First-principles data

Q: What does PBEsol give for Ba2NbSnO6 (space group P4/mmm) (remark: doubtful: it includes the strain energy of another functional's geometry)?
A: The E_f is -2.69 eV atom⁻¹.

Q: What does PBEsol give for GaAl5N6 (space group P3m1)?
A: The volume per atom is 10.6 Å³ per atom.

Q: What does GW (G₀W₀@PBE) give for Ge2As2Te5 (space group P-3m1) (at 2 GPa)?
A: The calculated direct band gap is 0.203 eV.

Q: What does PBE give for HfSnS4 (space group Cmmm)?
A: The E_f is -0.83 eV atom⁻¹.

Q: What does PBEsol give for W2Mo5CrN8 (space group Pm) (-1% uniaxial strain along [010])?
A: The cell length a is 4.907 Å, the b-axis length is 2.792 Å, the lattice parameter c is 11.24 Å, the crystallographic density D_x is 10.91 g cm⁻³, the avg. NN distance r_NN is 2.121 Å and the shortest bond length from Mo to its first coordination sphere is 2.097 Å.

Q: What does r2SCAN give for Sn4Ge2Se3Te3 (space group P2/m) (at 8 GPa) (remark: doubtful: the k-mesh, or the interpolation on it, may be too coarse)?
A: The b-axis length is 4.078 Å and the lattice parameter c is 10.22 Å.

Q: What does PET-OMat-S (machine-learned potential) give for Ti3HfCN3 (space group R3m) (+1% biaxial strain in the (0001) plane)?
A: The volume per atom is 10.5 Å³ per atom.

In the lab, unstrained Mg2SiO4 (forsterite, olivine, Pnma) shows a band gap of 8.8 eV (approximate).
Q: What does PBE give for Mg2SiO4 (space group P-3m1) (+2% uniaxial strain along [0001])?
A: The calculated direct band gap is 4.662 eV.

Task: estimate the PET-MAD-S 1.6 (machine-learned potential) result for Zr4TaNbMo2N8 (space group Fmm2) (+3% biaxial strain in the (001) plane).
Answer: volume per atom 11.6 Å³ per atom

Q: What does SCAN give for RuTi (space group Pm-3m) (on the lattice of RuAl)?
A: The mean density of states in a window of roughly ±0.2 eV centred on E_F is 0.215 states/eV per atom and the Fermi velocity averaged over the Fermi surface is 8.332 10⁵ m/s.

Task: estimate the WC result for half-Heusler TiPtGe (+0.8% biaxial strain in the (001) plane) (remark: doubtful).
Answer: conduction-band effective mass 0.53 m₀

Task: estimate the PBE result for Ti4AlC2Sn (space group P-6m2).
Answer: mean density of states in a window of roughly ±0.2 eV centred on E_F 0.365 states/eV per atom

Measurements on unstrained MnCr2O4 (phase not stated) find a saturation moment per atom of 0.171 μB (4.2 K, measured at 10 kOe).
Task: estimate the PBEsol result for MnCr2O4 (space group F-43m) (+1% biaxial strain in the (001) plane).
Answer: net spin moment 0.86 μ_B/atom

Q: What does MACE-MPA-0 (machine-learned potential) give for PbCa3O4 (space group C2/m)?
A: The volume per atom is 15.3 Å³ per atom.

Task: estimate the PBEsol result for MnFePd (space group I4mm) (on the lattice of MnFeNi).
Answer: mean density of states in a window of roughly ±0.4 eV centred on E_F 1.190 states/eV per atom and maximum atom-resolved spin moment 1.289 μ_B

Task: estimate the r2SCAN result for In3Al5N8 (space group Pm) (remark: without LO-TO splitting).
Answer: top zone-centre optical mode 796 1/cm

Task: estimate the optB88-vdW result for HfZr2TiO8 (space group Pmm2) (remark: doubtful: it includes the strain energy of another functional's geometry).
Answer: E_f -3.63 eV atom⁻¹

Q: What does PBEsol give for La2NiZnSb4 (space group P-4m2) (at 2 GPa)?
A: The cell length a is 4.287 Å, the lattice parameter c is 10.20 Å, the crystallographic density D_x is 7.877 g cm⁻³, the avg. NN distance r_NN is 2.878 Å, the shortest bond length from Sb to its first coordination sphere is 2.643 Å and the longest Sb bond length in the first coordination shell is 3.328 Å.

Q: What does PBEsol give for Zr4C3N (space group R-3m) (-2.25% biaxial strain in the (0001) plane)?
A: The cell length a is 3.212 Å, the lattice parameter c is 32.54 Å, the crystallographic density D_x is 7.112 g cm⁻³, the avg. NN distance r_NN is 2.276 Å, the shortest bond length from C to its first coordination sphere is 2.256 Å and the longest C bond length in the first coordination shell is 2.331 Å.

Q: What does PBE give for AgTlTe (space group Pnma) (remark: doubtful)?
A: The harmonic average of the effective mass of holes over crystal directions is 0.559 m₀.

Measurements on CuScO2 (R-3m) find a volume of 12.75 Å³/atom (diffraction).
Task: estimate the r2SCAN+SOC result for delafossite CuScO2 (space group R-3m).
Answer: volume per atom 12.7 Å³ per atom

In experiments on CdSb (Pbca), the volume is 28.46 Å³/atom (diffraction).
Task: estimate the PET-OMat-S (machine-learned potential) result for CdSb (space group Pbca).
Answer: volume per atom 30.2 Å³ per atom

Task: estimate the PBEsol result for Ca2VN3 (space group C2/c) (+1.5% biaxial strain in the (001) plane).
Answer: frequency of the lowest Γ-point optical mode (negative values denote imaginary frequencies) 78.22 1/cm, direction-averaged optical dielectric constant 7.024 and n_avg (long-wavelength limit, mean over directions) 2.650

Task: estimate the PBEsol result for CrMoNi6 (space group P-6m2) (at 2.5 GPa).
Answer: net spin moment 0.27 μ_B/atom